Simulation summary

When Ca4PtSn3 (P4/mmm) is calculated with PBEsol, the calculated E_gap is 0.00 eV.

When Al2Si3C4O (P21) is calculated with HSE06, the calculated E_gap is 3.53 eV.

When CdIn2GeN4 (Pmn21) is calculated with r²SCAN, the calculated E_gap is 0.68 eV.

When Cd3GeO5 (P4/nmm) is calculated with HSE06, the calculated E_gap is 1.95 eV.

When Zn8TeSe2S5 (I-4) (start: r²SCAN) is calculated with GW (G0W0 from r2SCAN), the calculated E_gap is 3.05 eV.

When Y2InGe2 (P4/mbm) is calculated with r²SCAN, the calculated E_gap is 0.00 eV.

We ran HSE06 on PbHg3CdZn4Sn3O16 (P1) and found that its calculated E_gap is 1.65 eV.

When Al2Si8C9O (Pmc21) is calculated with r2SCAN+rVV10, the calculated E_gap is 2.70 eV.

We ran r²SCAN on HfCoNi2Be2 (Cmmm) and found that its calculated E_gap is 0.00 eV.

We ran an optimally tuned hybrid with spin-orbit coupling on BeGa2SiAs4 (I-4) and found that its calculated E_gap is 1.65 eV.

When B2 TiCo is calculated with r²SCAN, the calculated E_gap is 0.00 eV. In experiments on it, the band gap is 0 eV (a metal, no gap).

We ran HSE06 on Be2HfF8 (I41/acd) and found that its calculated E_gap is 9.16 eV.

When gamma-N is calculated with HSE06, the calculated E_gap is 9.08 eV. As measured, N2 (Pa-3) has an optical gap of 8.5 eV (film, 6 K, VUV absorption).

When Ba(BF4)2 (P-4n2) is calculated with HSE06, the calculated E_gap is 10.06 eV.

When SrCuAlSi2S7 (P31) is calculated with r²SCAN, the calculated E_gap is 2.03 eV.

When CdIn3GeN5 (P21) is calculated with HSE06, the calculated E_gap is 1.11 eV.